Computed values

HfZnGa$_6$ (P4/mmm), neutral Hf vacancy defect (Vac$_{Hf}$), supercell of 32 atoms | HISS | electronic density of states near the Fermi level (within about 0.4 eV): 0.322 states/eV per atom
Chevrel-phase Mo$_3$Te$_4$, S-for-Te substitution (S$_{Te}$) (3-fold site), 1-in-16 replacement | HSE06 (remark: doubtful: it includes the strain energy of another functional's geometry) | substitution energy E$_{sub}$: -0.60 eV
CaTi$_2$O$_4$ (Cmcm), Li-for-Ti substitution (Li$_{Ti}$), 1-in-12 replacement | r2SCAN | lattice parameter a: 3.048 angstrom | lattice constant b: 9.708 angstrom | c-axis lattice parameter: 10.03 angstrom | average distance from the dopant site to its 6 nearest neighbors: 2.106 angstrom | change in average atomic volume: -0.774 %
In$_3$GaAs$_3$P (P4/mmm) | HSE06 | computed band gap: 0.00 eV
GeBi$_4$Te$_7$ (P-3m1), Ti-for-Ge substitution (Ti$_{Ge}$), 1-in-4 replacement | rVV10 | substitution energy E$_{sub}$: -0.25 eV
Nb$_3$Mo$_4$ (R3m), neutral Mo antisite on the Nb site (Mo$_{Nb}$) (site 3 of 3), Mo-rich limit, 28-atom supercell | MACE-MPA-0 (machine-learned potential) | formation energy E$_f$: -0.19 eV
LaHf2Ir2 (I4/mmm), neutral Ir vacancy, 25-atom cell | r2SCAN+SOC | electronic density of states near the Fermi level (within about 0.4 eV): 0.830 states/eV per atom
Cs$_3$Ag$_2$Cl$_3$Br$_2$ (I4/mmm) | HSE06 | computed lowest direct bandgap: 3.891 eV
Ca$_2$ZrPd$_9$ (P4/mmm), neutral Ca vacancy defect (Vac$_{Ca}$), supercell of 24 atoms | LDA | electronic density of states near the Fermi level (within about 0.4 eV): 0.819 states/eV per atom
(11-20)-oriented Ta$_3$AsP$_2$ surface (P-6m2), slab thickness = 8.3 Å | MACE-MPA-0 (machine-learned potential) | E$_{surf}$: 1.90 J m⁻²
K$_2$NaGaAs$_2$, (010) surface slab, ≈7 Å thick, K → Cs substitution at the outermost K sites | HISS | ionization potential (IP): 1.83 eV
PdAgTl$_2$Cl$_6$ (Fm-3m), neutral Tl vacancy defect (Vac$_{Tl}$), 40-site supercell, all Δμ = 0 relative to the elemental phases | r2SCAN+SOC (remark: doubtful: it includes the strain energy of another functional's geometry) | formation energy E$_f$: 1.93 eV
La3Pt7Ag2 (C2/m), neutral Pt vacancy (7-fold site), 36-atom cell | r2SCAN | electronic density of states near the Fermi level (within about 0.4 eV): 0.517 states/eV per atom
La$_2$AlSi, (110) surface slab, film thickness ~10 Å, plane indexed on the ordered lattice, Ce replacing the outermost La atoms | PBEsol | electronic density of states near the Fermi level (within about 0.2 eV): 1.478 states/eV per atom | spin polarization around the Fermi energy: 47.04 % | maximum local spin moment: 0.882 Bohr magnetons
Mg$_3$CdHgSeTe$_4$ (Cm) | PBEsol | bulk modulus K: 39 GPa
(100)-oriented Hg$_3$SSe$_2$ surface (Cmc2$_1$), slab thickness = 12.8 Å | r2SCAN | average nearest-neighbor distance: 2.573 angstrom | vertical distance between the film's topmost and bottommost nuclei: 11.12 angstrom | minimum interatomic distance: 2.513 angstrom
SnGeSi5C (I-4) | LDA | computed band gap: 0.41 eV
L12 FePd$_3$, Si-for-Pd substitution (Si$_{Pd}$), 1-in-24 replacement | PBEsol | lattice parameter a: 3.820 angstrom | average distance from the dopant site to its 12 nearest neighbors: 2.669 angstrom | change in average atomic volume: -0.504 %
In3Al3P2Sb4 (P1), neutral P-on-Al antisite (site 1 of 3), 24-atom cell | HSE06 | computed widest gap in the density of states around E$_F$: 0.268 eV | computed ε(lowest unoccupied) − ε(highest occupied): 0.268 eV
BaCeN$_2$ (P6$_3$/mmc), neutral Cu interstitial defect (Cu$_{i}$), supercell of 32 atoms | PBEsol | largest displacement magnitude among host-lattice atoms: 0.778 angstrom
Zr$_6$FeZn (C2/m), neutral Zn vacancy defect (Vac$_{Zn}$), 32-site supercell, all Δμ = 0 relative to the elemental phases | r2SCAN+rVV10 (remark: doubtful: it includes the strain energy of another functional's geometry) | formation energy E$_f$: 1.49 eV
anti-ThCr2Si2-type La$_2$BiO$_2$ | r2SCAN | lattice parameter a: 4.078 angstrom | c-axis lattice parameter: 14.23 angstrom; vs experimental value: a = 4.084 Å (powder)
VW$_4$Ge$_2$Si$_8$ (Fmm2) | HSE06 | electronic density of states near the Fermi level (within about 0.4 eV): 0.205 states/eV per atom
MgAg$_{14}$Al (Amm2), neutral H interstitial defect (H$_{i}$), 32-site supercell, all Δμ = 0 relative to the elemental phases | r2SCAN (remark: doubtful: it includes the strain energy of another functional's geometry) | formation energy E$_f$: 0.73 eV